Calculated properties

Task: estimate the GGA-PBE result for potassium cyanide (Imm2).
Answer: calculated band gap 5.51 eV

Q: What does r²SCAN give for CsRbCr2F6 (P4/m)?
A: The net magnetic moment is 0.00 μB per atom.

Task: estimate the GGA-PBE result for sodium vanadium selenide (NaVSe$_2$) (P2/c).
Answer: net magnetic moment 0.50 μB per atom

Task: estimate the r²SCAN result for nickel carbodiimide (Pnnm).
Answer: largest atomic moment 1.54 μB, magnetisation 0.00 T and lead of parallel spins over the best other order -72 meV per magnetic atom

Q: What does r²SCAN give for bismuth iridium selenide (BiIrSe) (Pmn2$_1$)?
A: The formation energy is -0.29 eV per atom.

Q: What does r²SCAN give for Ba2ZnF6 (I4/mmm)?
A: The density is 5.56 g/cm³, the energy above competing phases is 4 meV/atom and the cohesive energy is 4.87 eV/atom.

Q: What does r²SCAN+U give for Fe2O(BO3) (P21/c)?
A: The largest atomic moment is 3.95 μB, the magnetisation is 0.00 T and the lead of parallel spins over the best other order is -45 meV per magnetic atom.

Q: What does r²SCAN+rVV10 give for sodium copper nickel fluoride (NaCuNiF$_6$) (R$\bar{3}$)?
A: The density is 4.11 g/cm³, the energy above competing phases is 6 meV/atom and the cohesive energy is 3.94 eV/atom.

Task: estimate the r²SCAN+rVV10 result for Rb2Mg(CO3)2 (R-3m).
Answer: formation energy -2.08 eV per atom

Task: estimate the a learned potential, Reuss's bound at 300 K, on a structure that the potential relaxed and DFT didn't result for MnMo2O7 (R-3).
Answer: Reuss bulk modulus at 300 K by a learned potential 9.3 GPa

Task: estimate the HSEsol result for BrCl$_5$Cs$_2$Sb (P4/mmm).
Answer: calculated least direct gap 1.10 eV, calculated band gap with spin-orbit coupling 0.83 eV, density 3.66 g/cm³ and energy above competing phases -6 meV/atom

Task: estimate the r²SCAN+rVV10 result for cesium silver telluride (CsAg$_5$Te$_3$) (P4$_2$/mnm).
Answer: volume 27.0 Å³ per atom
When it is measured, the volume is 27.51 Å³/atom (diffraction).

Task: estimate the r²SCAN+rVV10 result for strontium lead hafnium oxide (SrPbHf$_2$O$_6$) (R3).
Answer: net magnetic moment 0.00 μB per atom

Q: What does r²SCAN+rVV10 give for actinium bromide (P6$_3$/m)?
A: The density is 5.82 g/cm³ and the cohesive energy is 4.46 eV/atom.
When it is measured, the density is 5.85 g/cm³ (printed as specific gravity).

Task: estimate the r²SCAN result for CsUSbO6 (Imma).
Answer: calculated least direct gap 1.93 eV

Task: estimate the r²SCAN+rVV10 result for monoclinic KBiP2S6 (Pc, no. 7).
Answer: net magnetic moment 0.00 μB per atom

Task: estimate the r²SCAN result for cesium gold bismuth fluoride (Cs$_6$AuBiF$_2$) (Fm$\bar{3}$m).
Answer: volume 41.0 Å³ per atom

Q: What does r²SCAN+rVV10 give for indium(III) iodide (Pmmn)?
A: The formation energy is -0.56 eV per atom.
In experiments on InI3 (P21/c), the formation enthalpy is -238 kJ/mol (298 K).

Q: What does r²SCAN give for europium(II) fluoride (P6$_3$/mmc)?
A: The largest atomic moment is 6.73 μB, the magnetisation is 1.95 T and the lead of parallel spins over the best other order is 6 meV per magnetic atom.

Q: What does r²SCAN give for Ni3CuAs2Se2 (P-3m1)?
A: The density is 7.53 g/cm³, the energy above competing phases is 45 meV/atom, the cohesive energy is 3.83 eV/atom and the states at Fermi level is 0.57 per eV per atom.

Q: What does r²SCANh give for ordered AgTe$_{0.5}$S$_{1.5}$ (Cc)?
A: The volume is 23.7 Å³ per atom.
In the lab, it shows a volume of 22.90 Å³/atom (diffraction).

Q: What does r²SCAN+U give for lithium cobalt iron oxide (LiCoFe$_4$O$_8$) (R3m)?
A: The net magnetic moment is 0.43 μB per atom.

Q: What does GGA-PBE give for Ba3P4O13 (P-1)?
A: The formation energy is -2.55 eV per atom.

Q: What does r²SCAN+rVV10 give for AsGeLa$_2$ (Cmcm)?
A: The net magnetic moment is 0.00 μB per atom.